DFT results

| Formula | Symmetry | Case | observed | Theory | Result |
|---|---|---|---|---|---|
| VNb7 | I4/mmm, no. 139 | - | - | r2SCAN meta-GGA | computed band gap 0.00 eV |
| AgIn2SbTe2 | I-4m2 | - | - | r²SCAN+rVV10 | net spin moment 0.00 μB/atom |
| SnMnCo2 | F-43m, no. 216 | - | SnMnCo2 (Fm-3m): formation enthalpy = -62.41 kJ/mol (powder, 298 K, high-temperature direct synthesis calorimetry) | r2SCAN meta-GGA | formation energy from the elements 0.09 eV/atom |
| strontium hexagallate | P6_3mc, no. 186 | - | - | r2SCAN meta-GGA | atomic volume 10.4 Å³ per atom |
| TiZr5N6 | P6_3/mcm, no. 193 | - | - | r2SCAN meta-GGA | net spin moment 0.00 μB/atom |
| SnAlNi6 | P4/mmm, no. 123 | - | - | r2SCAN meta-GGA | formation energy from the elements -0.27 eV/atom |
| sodium antimony hexafluoride | Fm-3m, no. 225 | - | - | r2SCAN meta-GGA | shear modulus of elasticity 11 GPa; elastic modulus 28 GPa |
| BaNaAs | P-62m, no. 189 | - | - | r2SCAN meta-GGA | incompressibility 33 GPa |
| Zr4AlC3 | P63/mmc | (10-11) surface | - | r2SCAN meta-GGA | specific surface energy 2.10 J m-2 |
| SnZrCu2 | Fm-3m, no. 225 | - | - | r2SCAN meta-GGA | crystal density 8.52 g/cm³; energy relative to the most stable decomposition products 159 meV/atom; cohesive energy Ec 4.35 eV/atom; density of states at the Fermi level 0.38 per eV per atom |
| strontium orthoplumbate | Pbam, no. 55 | - | - | r²SCAN+rVV10 | crystal density 6.82 g/cm³; energy relative to the most stable decomposition products -40 meV/atom; cohesive energy Ec 4.94 eV/atom |
| TlTh3C2 | P6_3/mmc, no. 194 | - | - | DFT (PBEsol) | crystal density 11.29 g/cm³; energy relative to the most stable decomposition products -5 meV/atom; density of states at the Fermi level 0.78 per eV per atom |